monoclinic ordered Cd0.25Zn0.75S (space group #8) / DFT (PBEsol) / density: 4.403 g/cm³ / mean distance to the closest neighbouring atom: 2.346 angstrom / lattice parameter a: 14.36 angstrom / b lattice parameter: 3.859 angstrom / c lattice constant: 6.714 angstrom / β (conventional cell): 117.7 degrees
L12 ScGa3 (space group #221), under biaxial strain of -1.5% in the (111) plane / DFT (PBE) / volume per atom: 17.2 A^3/atom [expt.: unstrained ScGa3 (Pm-3m): volume 17.17 Å³/atom (diffraction)]
rutile-type ruthenium dioxide, under biaxial strain of +3% in the (001) plane / r2SCAN meta-GGA / near-Fermi-level density of states (DOS, window half-width ≈ 0.2 eV): 0.612 states/eV per atom / ΔE vs. the undeformed cell: 23.85 meV atom⁻¹ / average in-plane normal stress (+ tensile, − compressive): 11.70 GPa
cubic Hf4CN3 (space group #221), lattice fixed to that of Ti4CN3 / DFT (PBEsol) / near-Fermi-level density of states (DOS, window half-width ≈ 0.2 eV): 0.215 states/eV per atom
beta-strontium cyanamide (space group #166) / DFT-LDA / average electron effective mass: 0.58 m_e
ZnAl2O4 spinel (space group Fd-3m), +2.4% uniaxial strain along [001], other dimensions held / DFT (PBEsol) / theoretical energy gap: 3.80 eV
cubic Mo3Ag (space group #221) / MACE-MPA-0 (machine-learned potential) / bulk modulus B: 241 GPa
cubic strontium hexaboride (space group #221) / DFT (PBEsol) / density: 3.477 g/cm³ / mean distance to the closest neighbouring atom: 1.890 angstrom / lattice parameter a: 4.176 angstrom / average distance from the Sr site to its 24 nearest neighbors: 3.072 angstrom [expt.: density 3.39 g/cm³ (288 K), a = 4.2 Å (CaB6 type (D21))]
cubic perovskite cesium cadmium fluoride, under biaxial strain of +1% in the (001) plane / DFT (PBEsol) / average electron effective mass: 0.40 m_e
Au (space group Fm-3m) / BLYP / bulk modulus B: 102 GPa [expt.: bulk modulus 169 GPa (polycrystal, hard-drawn)]
hexagonal TiWAlC (space group #187) / WC (remark: doubtful: it includes the strain energy of another functional's geometry) / heat of formation: -0.49 eV atom⁻¹
rhombohedral AlBNAs (space group #160) / r2SCAN meta-GGA / heat of formation: -0.70 eV atom⁻¹